At the GGA-PBE level, LaYAl$_{2}$O$_{6}$ (#123) shows an effective mass of electrons of 0.53 m_e.

According to GGA-PBE, Ti$_{3}$Nb$_{3}$Al$_{2}$C$_{4}$ (#156) (remark: doubtful: it includes the strain energy of another functional's geometry) has an E$_{f}$ of -0.73 eV per atom.

According to AM05, B2 CuPd (Pm-3m) has a mean Fermi speed of 3.906 10⁵ m/s.

According to vdW-DF-C09, Nb$_{3}$Mo$_{3}$PtAl (#25) has an atomic volume of 16.1 Å³/atom.

According to HSEsol, La$_{3}$YO$_{6}$ (#156) ((0001)-plane biaxial strain: -0.5%) has a calculated min. direct gap of 5.478 eV.

According to SevenNet-l3i5 (machine-learned potential), a 2D sheet of NbSe$_{2}$ (at the lattice parameters of MoSe$_{2}$) (remark: without LO-TO splitting) has a highest Γ-point phonon frequency of 291 cm-1.

At the vdW-DF-cx level, hexagonal HfB$_{2}$ shows an atomic volume of 9.8 Å³/atom. As measured, it has a volume of 9.90 Å³/atom (diffraction).

According to MACE-MPA-0 (machine-learned potential), ordered Ba$_{0.5}$Sr$_{0.5}$TiO$_{3}$ (#6) has an atomic volume of 12.9 Å³/atom.

According to GGA-PBE, AgTa$_{3}$O$_{8}$ (#59) (remark: doubtful: it includes the strain energy of another functional's geometry) has an E$_{f}$ of -2.56 eV per atom.

According to PW91, rock-salt BaS (Fm-3m) (+1% uniaxial strain along [110]) has a calculated min. direct gap of 2.279 eV. In the lab, unstrained BaS (NaCl type, Fm-3m) shows a smallest direct gap of 3.94 eV (single crystal, 2 K, direct gap at X point).

According to HSE, ScAl$_{5}$N$_{6}$ (#12) (uniaxial strain ∥ [010]: +1%) has a calculated min. direct gap of 4.521 eV.

According to GFN1-xTB (tight binding), Ge$_{5}$C$_{7}$ (#8) (-2.25% biaxial strain parallel to (010), zero out-of-plane strain) has an average DOS within approximately ±0.4 eV of the Fermi level of 0.147 states/eV per atom.